When CdBiSb (P-1) is calculated with r2SCAN+rVV10, the V/N is 29.6 Å3/atom.

When trigonal BaZn$_{2}$As$_{2}$ (P$\bar{3}$m1) is calculated with r2SCAN, the V/N is 24.1 Å3/atom. Experiment gives BaZn2As2 (Pnma) a volume of 23.19 Å³/atom (diffraction).

We ran r2SCAN on hexagonal Ti$_{6}$RhSn$_{2}$ (P$\bar{6}$2m) and found that its V/N is 17.9 Å3/atom.

When monoclinic K$_{2}$Cu$_{5}$(OH)$_{4}$Cl$_{8}$·2H$_{2}$O (Pc) is calculated with r2SCAN+U, the V/N is 15.4 Å3/atom. Experiment gives K2Cu5H8Cl8O6 (P21/c) a volume of 15.51 Å³/atom (diffraction).

We ran r2SCAN on monoclinic Ti$_{6}$WAl$_{3}$ (P2$_{1}$/m) and found that its V/N is 16.4 Å3/atom.

When BaCa4Ag5 (P4/mmm) is calculated with r2SCAN, the V/N is 26.6 Å3/atom.

When tetragonal Cs$_{2}$CoNpO$_{6}$ (I4/mmm) is calculated with r2SCAN+U, the V/N is 17.5 Å3/atom.

When monoclinic SrGeV$_{2}$O$_{8}$ (C2/m) is calculated with r2SCAN, the V/N is 13.7 Å3/atom.

When cubic MgZrPtGa (F$\bar{4}$3m) is calculated with r2SCAN, the V/N is 17.6 Å3/atom.

When monoclinic Tl$_{2}$CrPu$_{3}$O$_{12}$ (C2/m) is calculated with r2SCAN, the V/N is 16.9 Å3/atom.

When δ-Er$_{2}$S$_{3}$ (P2$_{1}$/m) is calculated with r2SCAN, the V/N is 23.1 Å3/atom. In experiments on Er2S3 (P21/m), the volume is 22.95 Å³/atom (diffraction).

We ran r2SCAN on DyBi2O4Cl (P4/mmm) and found that its V/N is 16.7 Å3/atom. Experimentally, it has a volume of 16.52 Å³/atom (diffraction).